Compound  Symmetry  Case  Theory  Computed band gap [eV]  experimental value
monoclinic Pd<sub>8</sub>AgZn<sub>2</sub>(100)  C2/m  13.1 Å film  PBEsol  0.00  -
monoclinic HgO  C2  -  HSE06+D3(BJ)  2.23  HgO (Pnma): band gap = 2.2 eV (at an unstated temperature)
trigonal Nb<sub>2</sub>W<sub>3</sub>Mo<sub>4</sub>(11-20)  P-3m1  8.9 Å film  HSE06  0.00  -
monoclinic ZrMo<sub>3</sub>Hf<sub>2</sub>Ta<sub>2</sub>C<sub>4</sub>N<sub>4</sub>  C2/m  -  optPBE-vdW  0.00  -
tetragonal BaAu<sub>3</sub>Si(100)  I4mm  4.7 Å film  r²SCAN  0.00  -
tetragonal Ta<sub>2</sub>Ir<sub>2</sub>AlSb(110)  I-42d  4.3 Å film  LDA  0.00  -
trigonal WTi<sub>2</sub>O<sub>6</sub>  P-31m  -  HSEsol  0.00  -
hexagonal Mg<sub>3</sub>BN<sub>3</sub>  P6<sub>3</sub>/m  -  sX-LDA  2.75  -